{"formula": "NiSi2P3", "sg": "Cc, monoclinic", "xc": "DFT (LDA)", "remark": "doubtful: it includes the strain energy of another functional's geometry", "ΔEf [eV atom⁻¹]": -0.30}
{"formula": "Sn6GePb5", "sg": "P3m1", "xc": "DFT-r2SCAN", "ρ [g cm⁻³]": 6.844, "average distance from each atom to its closest neighbor [Å]": 2.846, "lattice parameter a [Å]": 4.676, "c lattice constant [Å]": 23.33, "average nearest-neighbor distance at the 4-coordinate Pb site [Å]": 2.933}
{"formula": "MoMn2Al5", "sg": "I4/mmm, tetragonal", "case": "ε_[100] = -1.5%, uniaxial", "xc": "SCAN+rVV10", "N(E) within ~0.2 eV of EF [states/eV per atom]": 0.431, "electron spin polarization in an energy window around EF [%]": 15.32, "largest atomic spin magnetic moment [Bohr magnetons]": 2.773}
{"formula": "Ge2ZrF8", "sg": "C2/m, monoclinic", "case": "ε_[010] = +1%, uniaxial", "xc": "r2SCAN+rVV10", "E(ε) − E(0) [meV/atom]": 0.234, "tension-positive uniaxial stress [GPa]": 1.147}
{"formula": "Pu4SeS3", "sg": "Pm-3m", "case": "+2.4% biaxial strain in the (001) plane", "xc": "DFT-r2SCAN", "V/N [Å³ per atom]": 24.3}
{"formula": "rock-salt cobalt(II) oxide", "sg": "Fm-3m, cubic", "case": "-0.8% equibiaxial strain in (110)", "expt.": "unstrained CoO (Fm-3m): volume = 9.68 Å³/atom (diffraction)", "xc": "rigid-ion Morse (force field)", "remark": "not the ground state", "V/N [Å³ per atom]": 9.4}
{"formula": "Hf2Cu2GaSiAs2", "sg": "P-4m2", "xc": "mBEEF", "N(E) within ~0.2 eV of EF [states/eV per atom]": 0.217}
{"formula": "Hf2SnSSe5", "sg": "P3m1, trigonal", "xc": "PET-OMAD-S+D3(BJ) (machine-learned potential)", "V/N [Å³ per atom]": 22.7}